[r2SCAN] Cu3HgO2 [P2, No. 3]: V/N = 14.9 Å³ per atom
[rVV10] GeCrTe3 [R-3, No. 148]: maximum spin magnetic moment on a single atom = 3.107 μB [measured: ordered moment 3 μB (layered van der Waals crystal, ferromagnetic, single crystal, for Cr, 10 K, magnetization)]
[PBEsol] ZnZr4Mg [P4/mmm, No. 123]: ρ_0λ within the basal plane = 11.80 10⁻¹⁶ Ω m², c-axis resistivity–mean free path product = 20.98 10⁻¹⁶ Ω m², Poisson's ratio from the Hill-averaged bulk and shear moduli = 0.366, longitudinal acoustic velocity (polycrystalline average) = 3.817 km s⁻¹, v_t (polycrystal) = 1.755 km s⁻¹, Debye temperature Θ_D from the average sound velocity = 213.4 K
[PBEsol] InCu7 [Fm-3m, No. 225], lattice parameters set to Pt7In values: electron-phonon coupling parameter = 0.540, 300 K electron mean free path = 8.104 nm
[r2SCAN] Cu2Co2PtNi [P4/mmm], -0.5% biaxial strain in the (001) plane: V/N = 11.9 Å³ per atom
[LDA] In2Mg2Ba [I4/mmm, No. 139]: N(E) within ~0.2 eV of E_F = 0.529 states/eV per atom
[DD-PBE0] Ti3HfSi2C6 [P3m1, No. 156], +1.5% (0001) biaxial strain, out-of-plane dimension fixed: calculated E_g = 1.25 eV
[optB86b-vdW] wurtzite CdS [P63mc, No. 186]: V/N = 25.4 Å³ per atom [measured: volume 25.12 Å³/atom (diffraction)]